## Ta₃NbSn₂Se₁₂ in P1, no. 1
HSE06 results
theoretical band gap: 1.10 eV

## Ti5Cr in Cmmm, +4.5% shear strain between [001] and [010]
rMS-RPBEl results
theoretical band gap: 0.00 eV

## cubic double perovskite Ba₂BiTaO₆
HSE06 results
theoretical band gap: 3.65 eV
experiment: Ba2BiTaO6 (R-3): band gap = 3.2 eV (film, 40 nm, optical absorption)

## C12H12N2Te2 in P-1
RS-DDH results
theoretical band gap: 3.20 eV

## Lu₂O in P-3m1, no. 164
PBEsol results
theoretical band gap: 0.00 eV

## Rb₂GeH₅F in I4mm, no. 107, on the lattice of Rb2SiH5F
DD-r²SCANH results
theoretical band gap: 4.41 eV

## AgCuAu₂Sn₂ in Immm, no. 71, -2% uniaxial strain along [100]
AM05 results
remark: doubtful: it relaxed to a cell whose proportions differ from the given one's by over 8%
theoretical band gap: 0.00 eV

## Nb₄MoSi₃C₈ in P3m1, no. 156, -1.6% biaxial strain in the (0001) plane
HSE06 results
theoretical band gap: 0.00 eV